DFT results

Task: estimate the PBE result for Al3InSb4 in P-43m.
Answer: volume 31.5 Å³/atom

Q: What does r2SCAN give for ordered Si0.875Ge0.125 in P-43m?
A: The volume is 20.5 Å³/atom.

Q: What does LDA give for Al2NP in P3m1?
A: The volume is 14.6 Å³/atom.

Task: estimate the PBEsol result for zirconium tungsten telluride (ZrWTe8) in P422.
Answer: volume 28.9 Å³/atom

Q: What does PBEsol give for the Au-Ag-Al compound AuAgAl in R3m?
A: The volume is 16.5 Å³/atom.

Task: estimate the MEAM (force field) result for the Mn-Ni compound MnNi2 in I4/mmm (remark: doubtful: it relaxed to a cell whose proportions differ from the given one's by over 8%).
Answer: volume 11.4 Å³/atom

Q: What does PET-MAD-S 1.6+D3(BJ) (machine-learned potential) give for calcium chloride (CaCl2) in P-3m1?
A: The volume is 27.6 Å³/atom.
Experimentally, CaCl2 (Pnnm) has a volume of 28.09 Å³/atom (diffraction).

Q: What does MACE-MPA-0 (machine-learned potential) give for rhombohedral GeSe?
A: The volume is 23.5 Å³/atom.
Experiment gives GeSe (Pnma) a volume of 22.57 Å³/atom (diffraction).